{"compound": "Au3Ca2Ga4In", "space_group": "P-4m2, No. 115", "method": "DFT-r2SCAN", "calculated band-gap energy [eV]": 0.00}
{"compound": "LaMoO6Sc", "space_group": "P312, No. 149", "method": "DFT-HSE06", "calculated band-gap energy [eV]": 3.96}
{"compound": "KLiYF5", "space_group": "P21/c", "method": "DFT-r2SCAN", "calculated band-gap energy [eV]": 8.19}
{"compound": "Sr5ZrTi4O15", "space_group": "Cmmm", "lab value": "SrTi0.8Zr0.2O3 (alloy, Pm-3m): band gap 3.19 eV (nanostructure, UV-visible absorption onset)", "method": "DFT-HSE06", "calculated band-gap energy [eV]": 3.48}
{"compound": "Cl4HoNa", "space_group": "P2/c, No. 13", "method": "DFT-HSE06", "remark": "4f levels left out", "calculated band-gap energy [eV]": 6.19}
{"compound": "K2S4Se5", "space_group": "P1, No. 1", "method": "DFT-HSE06", "calculated band-gap energy [eV]": 1.76}
{"compound": "CsGaSe2-mC64", "space_group": "C2/c", "method": "DFT-HSE06", "calculated band-gap energy [eV]": 2.98}
{"compound": "RaB12H12", "space_group": "P31c", "method": "DFT-HSE06", "calculated band-gap energy [eV]": 6.77}
{"compound": "(NH4)3P3O6N3H3·H2O", "space_group": "P21, No. 4", "method": "r2SCAN+rVV10", "calculated band-gap energy [eV]": 5.23}
{"compound": "GaS", "space_group": "Pnnm, No. 58", "lab value": "GaS (phase not stated): band gap 2.5 eV (indirect, bulk)", "method": "DFT-r2SCAN", "calculated band-gap energy [eV]": 2.14}
{"compound": "Ag2Br6RhTl", "space_group": "R-3, No. 148", "method": "DFT-HSE06", "calculated band-gap energy [eV]": 2.23}
{"compound": "inverse trirutile Mn2O6Te", "space_group": "P42/mnm, No. 136", "method": "DFT-HSE06", "calculated band-gap energy [eV]": 2.51}
{"compound": "BaS3", "space_group": "P21212, No. 18", "lab value": "BaS3 (P-421m): band gap 2.51 eV (nanostructure, diffuse reflectance)", "method": "DFT-HSE06", "calculated band-gap energy [eV]": 1.99}
{"compound": "wurtzite-derived MoN4Zn3", "method": "GW (G0W0@r2SCAN)", "calculated band-gap energy [eV]": 3.33}
{"compound": "AsMgMn2O4", "space_group": "C2/c, No. 15", "method": "DFT-HSE06", "calculated band-gap energy [eV]": 0.12}
{"compound": "YAuSnS3", "space_group": "Cmcm", "method": "DFT-HSE06", "calculated band-gap energy [eV]": 1.39}
{"compound": "Nb2O7Ti", "space_group": "P1, No. 1", "method": "DFT-HSE06", "calculated band-gap energy [eV]": 3.63}
{"compound": "C13H11NOS", "space_group": "P21, No. 4", "method": "DFT-HSE06", "calculated band-gap energy [eV]": 4.43}
{"compound": "Cl4CuV", "space_group": "P2/m, No. 10", "method": "DFT-HSE06", "calculated band-gap energy [eV]": 0.22}
{"compound": "Al10PrRu2", "space_group": "Cmcm, No. 63", "method": "DFT-r2SCAN", "remark": "4f levels left out", "calculated band-gap energy [eV]": 0.00}
{"compound": "Ba2CaCu3F14", "space_group": "C2/c, No. 15", "method": "DFT-HSE06", "calculated band-gap energy [eV]": 2.05}
{"compound": "Hf7TiO16", "space_group": "P1", "method": "GW (G0W0@r2SCAN)", "calculated band-gap energy [eV]": 5.13}
{"compound": "PdSSb", "space_group": "Pca21, No. 29", "method": "DFT-HSE06", "calculated band-gap energy [eV]": 0.00}
{"compound": "SrZnNpO5", "space_group": "C2/c", "method": "r2SCAN+U", "calculated band-gap energy [eV]": 2.42}